rhombohedral antimony | PBE+D3(BJ) | average volume per atom: 29.8 Å^3/atom; vs measured: volume = 29.96 Å³/atom (4 K, diffraction)
Al1 As1 Ga1 In2 P3 [Amm2] | DFT (r2SCAN) | average volume per atom: 23.5 Å^3/atom